Simulation summary

formula & space group & system & functional & remark & result & experiment \\
\hline
tetragonal Fe$_{4}$Rh$_{5}$Zn & #123 & (101) facet, film 11.6 angstroms in thickness & HSE06 & - & calculated band gap 0.00 eV & - \\
triclinic SrInBF$_{6}$ & #1 & two-dimensional crystal, 1L nanosheet & rVV10 & doubtful & electron affinity 3.84 eV & - \\
orthorhombic Pd$_{6}$CuZn$_{2}$ & #69 & neutral Cu-on-Pd antisite defect (CuPd) (next to 2 Cu, 8 Pd and 2 Zn), simulation box of 27 atoms & HSE06 & - & density of states within about 0.4 eV of the Fermi level 0.269 states/eV per atom & - \\
monoclinic Au$_{2}$AlGaGe$_{2}$Se$_{8}$ & #5 & - & SCAN0 & - & calculated band gap 2.54 eV & - \\
Sc6Ga2N & Fm-3m & (111) surface, 10.0 Å film & SOGGA & doubtful: the smearing may have much effect on the result & work function 3.76 eV & - \\
rock-salt GaP & Fm-3m & - & CHGNet 0.3.0 (machine-learned potential) & - & volume 17.1 Å³ per atom & GaP (F-43m): volume = 20.24 Å³/atom (diffraction) \\
Li3TaO4 & P2/c & neutral Li vacancy (site 1 of 6), 48-atom cell & LDA & - & net spin moment of the cell 1.003 μB; largest spin moment on one atom 0.403 μB & - \\
triclinic Cu$_{2}$C$_{3}$S$_{3}$ & #2 & Cu-site Bi (BiCu) (site 1 of 3), dopant: Bi, 12.5% & r2SCAN & - & density of states within about 0.4 eV of the Fermi level 0.161 states/eV per atom & - \\
Mg3La3PdAu2 & P-62m & - & PBEsol & - & formation energy -0.63 eV per atom & - \\
Sn3Si13 & Cm & neutral Si vacancy (site 5 of 13), 32-atom cell & HSE06 & - & calculated gap between filled and empty levels 0.000 eV & - \\
hexagonal WNi$_{2}$ & #191 & (10$\bar{1}$0) facet, film 7.0 angstroms in thickness & LDA & - & density of states within about 0.2 eV of the Fermi level 1.035 states/eV per atom & - \\
Ca2Cu4SiGe & P-3m1 & (10-10) surface, 7.1 Å film & HSE06 & - & calculated band gap 0.00 eV & - \\
cubic MgMnAu$_{2}$ & #225 & (110) facet, film 9.0 angstroms in thickness & r2SCAN+rVV10 & - & work function 4.26 eV & - \\
orthorhombic Cr$_{5}$MnRh$_{6}$ & #65 & - & SevenNet-l3i5 (machine-learned potential) & not the ground state; without LO-TO splitting & highest zone-center phonon frequency 249 cm⁻¹ & - \\
SiO2 & C2/c & Br substituting for O (site 1 of 3), 8.33% Br & TASK & - & calculated gap between filled and empty levels 3.414 eV & - \\
tetragonal ZrTaAg & #129 & (100) facet, film 8.5 angstroms in thickness & r2SCAN+rVV10 & - & work function 3.75 eV & - \\
Hf2PSe2 & R-3m & sheet, 3 layers & optB86b-vdW & - & density of states within about 0.2 eV of the Fermi level 0.316 states/eV per atom & - \\
tetragonal MgF$_{2}$ & - & (100) facet, film 13.9 angstroms in thickness & r2SCAN & - & ionization potential 9.98 eV & - \\
LaYScGa2 & F222 & - & r2SCAN & - & density 5.288 g/cm³; mean distance to the nearest neighbour 2.865 Å; mean distance from Sc to its 8 nearest neighbours 3.085 Å; mean distance from Y to its 8 nearest neighbours 3.085 Å & - \\
orthorhombic Cd$_{5}$STe$_{4}$ & #44 & (100) facet, film 4.5 angstroms in thickness & HSE06 & - & ionization potential 6.01 eV & - \\
NaGeSbO5 & C2/c & Ga substituting for Ge, 1 in 6 & HSE06 & - & calculated widest gap near the Fermi level 3.196 eV; calculated gap between filled and empty levels 0.655 eV; net spin moment of the cell 1 μB; largest spin moment on one atom 0.336 μB & - \\
Ni5Si & C2/m & - & SevenNet-l3i5 (machine-learned potential) & - & volume 10.7 Å³ per atom & - \\
monoclinic SnPb$_{5}$O$_{8}$ & #10 & - & SevenNet-0 (machine-learned potential) & - & shear modulus (Hill average) 17.83 GPa; Young's modulus (Hill average) 45.44 GPa; highest zone-centre vibration of the computed cell 534.5 cm⁻¹; energy of mixing from Pb3O4 and Sn3O4 in the Pbam structure -98.53 meV/atom; Poisson's ratio (Hill average) 0.274; longitudinal speed of sound in a polycrystal 2.574 km/s & - \\
monoclinic GeSb$_{2}$SeTe$_{3}$ & #6 & - & r2SCAN+rVV10 & - & hole mass (harmonic mean over directions) 0.140 m_e & - \\